Computed values

## sodium zinc selenide Na4Zn3Se5 (Pnma)
HSE06 hybrid DFT results
calculated minimum direct energy gap: 2.42 eV

## I6 In6 Pb11 Sn1 Te12 (Cm)
HSE06 hybrid DFT results
calculated minimum direct energy gap: 0.58 eV

## barium oxide BaO2 (Pa-3)
HSE06 hybrid DFT results
calculated minimum direct energy gap: 4.42 eV

## lead oxide PbO (P4/ncc)
HSE06+D3 results
calculated minimum direct energy gap: 2.59 eV
calculated E_g (with SOC): 2.24 eV
ρ_calc: 8.94 g/cc
energy relative to the most stable decomposition products: 31 meV/atom
lab value: PbO (P4/nmm): smallest direct gap 2.84 eV (300 K, optical absorption); PbO (litharge (tetragonal), P4/nmm): density 9.3 g/cm³; PbO (α, P4/nmm): band gap 1.96 eV (direct)